| compound | space group | system | functional | result | observed |
|---|---|---|---|---|---|
| HfZn2Ge | P4/mmm, #123 | - | PET-OMat-S (machine-learned potential) | Voigt–Reuss–Hill shear modulus 44.23 GPa; Young's modulus E in the Hill approximation 114.6 GPa; C11 165.8 GPa; C12 81.01 GPa; C13 60.85 GPa; C33 121.6 GPa | - |
| WGeSi | I4mm, #107 | - | PET-OMat-S (machine-learned potential) | Voigt–Reuss–Hill shear modulus 139.0 GPa; Young's modulus E in the Hill approximation 335.1 GPa; C11 328.0 GPa; C12 137.4 GPa; C13 91.40 GPa; C33 410.2 GPa | - |
| W2MoSe9 | Cmmm, #65 | - | PET-OMAD-S (machine-learned potential) | Voigt–Reuss–Hill shear modulus 24.41 GPa; Young's modulus E in the Hill approximation 64.61 GPa | - |
| inverse perovskite lithium barium hydride | - | - | LAK | Voigt–Reuss–Hill shear modulus 39.42 GPa; Young's modulus E in the Hill approximation 88.89 GPa; C11 87.30 GPa; C12 16.01 GPa; C44 42.16 GPa | - |
| yttrium mononitride (YN) | Fm-3m, #225 | lattice fixed to that of ScN | PET-OMat-S (machine-learned potential) | Voigt–Reuss–Hill shear modulus 188.7 GPa; Young's modulus E in the Hill approximation 485.6 GPa; C11 848.2 GPa; C12 144.7 GPa; C44 121.0 GPa; Poisson's ratio (Voigt–Reuss–Hill average) 0.287 | - |
| Sr2ZrRuO6 | P4/mmm, #123 | - | SevenNet-0 (machine-learned potential) | Voigt–Reuss–Hill shear modulus 67.03 GPa; Young's modulus E in the Hill approximation 175.6 GPa; C11 246.9 GPa; C12 133.4 GPa; C13 92.47 GPa; C33 257.1 GPa | - |
| HfWO4 | Pc, #7 | - | PET-OMat-S (machine-learned potential) | Voigt–Reuss–Hill shear modulus 84.73 GPa; Young's modulus E in the Hill approximation 219.5 GPa; Poisson's ratio (Voigt–Reuss–Hill average) 0.295; polycrystalline P-wave velocity 5.424 km/s; polycrystalline transverse sound velocity 2.922 km/s; θ_D from the mean sound velocity 425.5 K | - |
| Pd3Ni3Si2 | Pmmm, #47 | - | SevenNet-l3i5 (machine-learned potential) | Voigt–Reuss–Hill shear modulus 56.70 GPa; Young's modulus E in the Hill approximation 154.7 GPa | - |
| copper chromium disulfide (CuCrS2) | R-3m, #166 | - | PET-OMat-S (machine-learned potential) | Voigt–Reuss–Hill shear modulus 22.21 GPa; Young's modulus E in the Hill approximation 60.75 GPa; C11 99.51 GPa; C12 35.65 GPa; C13 58.82 GPa; C33 263.6 GPa | - |
| Mn2Pd3Ni3 | P4mm, #99 | - | PET-OMat-S (machine-learned potential) | Voigt–Reuss–Hill shear modulus 69.13 GPa; Young's modulus E in the Hill approximation 179.7 GPa; C11 209.0 GPa; C12 115.8 GPa; C13 125.5 GPa; C33 191.7 GPa | - |
| CoPt2Cu2 | R3m | - | PET-OMat-S (machine-learned potential) | Voigt–Reuss–Hill shear modulus 75.56 GPa; Young's modulus E in the Hill approximation 199.9 GPa; C11 332.2 GPa; C12 134.3 GPa; C13 115.9 GPa; C33 301.1 GPa | - |
| tausonite (STO) | - | pressure: 3 GPa | MACE-MPA-0 (machine-learned potential) | Voigt–Reuss–Hill shear modulus 112.9 GPa; Young's modulus E in the Hill approximation 281.7 GPa; C11 336.7 GPa; C12 109.9 GPa; C44 112.7 GPa | SrTiO3 (Pm-3m) at ambient pressure: shear modulus = 115 GPa, Young's modulus = 285 GPa; SrTiO3 (cubic perovskite, Pm-3m) at ambient pressure: C44 = 125 GPa (resonant ultrasound spectroscopy); SrTiO3 (cubic, Pm-3m) at ambient pressure: C11 = 316 GPa (single crystal, 298 K, adiabatic), C12 = 100.64 GPa (single crystal, 298 K) |